Simulation summary

- IrPt (R-3m): r2SCAN+D4 average volume per atom 15 Å³ per atom
- Sc2SnP (P6_3/mmc): DFT (r2SCAN) average volume per atom 22 Å³ per atom
- Ag2CuFeO4 (P2/m): r2SCAN+U average volume per atom 12 Å³ per atom
- Al2SnTe (I-42d): DFT (r2SCAN) average volume per atom 30 Å³ per atom
- SrRhSn3 (I4mm): DFT (r2SCAN) average volume per atom 26 Å³ per atom
- BaY2(SeO3)4 (P-1): r2SCANh average volume per atom 17 Å³ per atom
- NaPd2Tl3 (Cmcm): DFT (r2SCAN) average volume per atom 22 Å³ per atom
- RaCaCrF7 (P2_1/c): r2SCAN+U average volume per atom 15 Å³ per atom
- MnCo8 (I4/mmm): r2SCAN+rVV10 average volume per atom 11 Å³ per atom
- ordered TiGa0.5Al0.5 (P4/mmm): DFT (r2SCAN) average volume per atom 16 Å³ per atom
- K2PdS2 (Immm): r2SCAN+rVV10 average volume per atom 24 Å³ per atom
- 6H-perovskite Ba3MgIr2O9: DFT (r2SCAN) average volume per atom 14 Å³ per atom
- CaGdO2 (R-3m): DFT (r2SCAN) average volume per atom 14 Å³ per atom
- alpha-Gd: DFT (r2SCAN) average volume per atom 34 Å³ per atom [expt.: volume = 33.05 Å³/atom (106 K, diffraction)]
- AgZn2GaO4 (I-42m): DFT (r2SCAN) average volume per atom 13 Å³ per atom
- SrScSi4N7 (P6_3mc): DFT (r2SCAN) average volume per atom 11 Å³ per atom
- NaIn5S8 (R-3m): r2SCAN+rVV10 average volume per atom 23 Å³ per atom
- Mg5RhPb (P4/mmm): DFT (r2SCAN) average volume per atom 21 Å³ per atom
- elpasolite Rb2KInF6: DFT (r2SCAN) average volume per atom 19 Å³ per atom [expt.: volume = 18.78 Å³/atom (298 K, diffraction)]
- Nd3Rh3Si (C2/m): DFT (r2SCAN) average volume per atom 22 Å³ per atom
- La3Ga5SnO14 (P321): DFT (r2SCAN) average volume per atom 13 Å³ per atom [expt.: volume = 13.19 Å³/atom (diffraction)]
- Y3PdAl3Ge2 (P-62m): DFT (r2SCAN) average volume per atom 20 Å³ per atom
- half-Heusler TiFeSb: r2SCAN+rVV10 average volume per atom 18 Å³ per atom
- Sr2PtGa (R3m): rev-vdW-DF2 average volume per atom 33 Å³ per atom
- Sr2Ge (Fm-3m): hybrid DFT (HSE06) average volume per atom 38 Å³ per atom [expt.: Sr2Ge (Pnma): volume = 33.67 Å³/atom (diffraction)]
- HgZn2Te3 (Cc): DFT (r2SCAN) average volume per atom 31 Å³ per atom
- LuCu4In (P63mc): DFT (r2SCAN) average volume per atom 15 Å³ per atom
- LaLu(PO4)2 (I-4m2): hybrid DFT (HSE06) average volume per atom 13 Å³ per atom
- Hg2P3Cl (C2/c): r2SCAN+rVV10 average volume per atom 22 Å³ per atom
- GdCu4In (F-43m): DFT (r2SCAN) average volume per atom 16 Å³ per atom
- Cu2ScTe3 (C2/m): DFT (r2SCAN) average volume per atom 25 Å³ per atom
- PrHfF7 (P2_1): DFT (r2SCAN) average volume per atom 17 Å³ per atom